DFT results

| crystal | space group | functional | average volume per atom [Å^3/atom] | observed |
|---|---|---|---|---|
| orthorhombic Sn2(BF4)F3 | Ima2, No. 46 | r²SCAN+rVV10 | 15.3 | Sn2(BF4)F3 (P21/c): volume = 16.80 Å³/atom (diffraction) |